Simulation summary

## Sn3GeTe4 [Pm-3m]
r2SCAN+rVV10 results
computed band gap: 0.00 eV

## Sr2Sb2O7 [Imma]
DD-RSH-CAM with spin-orbit coupling results
computed band gap: 5.03 eV
experiment: optical gap 4.3 eV (from a Tauc plot, at an unstated temperature, by diffuse reflectance, on a powder)

## NaBr [P6_3/mmc]
HSE06 results
computed band gap: 5.19 eV
experiment: NaBr (Fm-3m): band gap 7.1 eV

## β-Ga2O3 [C2/m]
PBE0 results
computed band gap: 4.90 eV
experiment: band gap 4.8 eV (β, 298 K)

## ScAlB2O6 [R-3]
HSE06 results
computed band gap: 6.46 eV

## GeS2 [P6_3mc]
G0W0 with spin-orbit coupling results
computed band gap: 1.34 eV
experiment: GeS2 (amorphous): optical gap 3.2 eV (298 K, approximate)

## Fe2Y5Te2 [Cmcm]
r2SCAN results
computed band gap: 0.00 eV

## Mg7Ta16VO48 [Fmmm]
HSE06 results
computed band gap: 1.72 eV

## Ga6NiFe5 [Cmmm]
r2SCAN results
computed band gap: 0.00 eV

## Ag2CdSiTe3Se [Cm]
HSE06+D3 results
computed band gap: 1.26 eV

## LiGe3AsTe5 [R3m]
HSE06 results
computed band gap: 0.85 eV

## Ga3IrN20O56 [P1]
HSE06 results
computed band gap: 2.29 eV

## Cd3Ag3Y2 [R3m]
r2SCAN+rVV10 results
computed band gap: 0.00 eV

## BaZnBO3F [P-6]
HSE06 results
computed band gap: 5.47 eV
experiment: optical gap 5.56 eV (UV cut-off)

## Cu2CdO4 [I41/a]
DD-RSH-CAM with spin-orbit coupling results
computed band gap: 2.47 eV

## Tb2TeS2 [Immm]
r2SCAN+rVV10 results
remark: 4f levels left out
computed band gap: 2.08 eV

## Cs2Te3 [Immm]
HSE06 results
computed band gap: 1.34 eV

## Lu15InZr16O56 [C2]
HSE06 results
computed band gap: 5.63 eV

## CuNaSe2 [P2_1/c]
HSE06 results
computed band gap: 1.21 eV

## olivine ZnTm2S4
r2SCAN results
remark: 4f levels left out
computed band gap: 2.78 eV
experiment: band gap 3.6 eV (olivine type)

## Ga4Se3S [Cm]
HSE06 results
computed band gap: 2.00 eV

## ZnCN2 [I-42d]
G0W0 with spin-orbit coupling results
computed band gap: 5.66 eV
experiment: band gap 4.32 eV (indirect gap)

## In4SiO8 [C2/m]
DD-RSH-CAM with spin-orbit coupling results
computed band gap: 4.13 eV

## HgMg2Te3 [Cc]
DD-RSH-CAM with spin-orbit coupling results
computed band gap: 2.27 eV